BiAuTe2 (R-3m) by r²SCAN0 => theoretical E<sub>g</sub> (direct) 2.341 eV
AuCu<sub>2</sub>SbS<sub>4</sub> (I-42m), uniaxially strained by +2% along [001], zero transverse strain by HSEsol (remark: doubtful) => theoretical E<sub>g</sub> (direct) 0.461 eV
4H-germanium (P6<sub>3</sub>/mmc), initialized in the P63/mmc phase by HSE06 => theoretical E<sub>g</sub> (direct) 0.631 eV
ordered Mg<sub>0.5</sub>Cd<sub>0.5</sub>S<sub>0.75</sub>Se<sub>0.25</sub> (P3m1) by GW (G₀W₀@r²SCAN) => theoretical E<sub>g</sub> (direct) 2.713 eV
Cs<sub>5</sub>AgO<sub>2</sub>Te (P4/mmm) by PBEsol+U => theoretical E<sub>g</sub> (direct) 1.222 eV
K<sub>2</sub>GeBr<sub>4</sub> (C2/m), biaxially strained by +0.5% in the (001) plane by BEEF-vdW => theoretical E<sub>g</sub> (direct) 2.635 eV
ordered In<sub>0.25</sub>Al<sub>0.75</sub>P (Pm) by PBE0@PBE => theoretical E<sub>g</sub> (direct) 3.200 eV
orthorhombic tridymite (silica) (C222<sub>1</sub>), uniaxially strained by +1.6% along [100], zero transverse strain by AM05 => theoretical E<sub>g</sub> (direct) 5.763 eV [lab value: unstrained SiO2 (P42/mnm): optical gap 8.75 eV (single crystal, 290 K, optical absorption threshold)]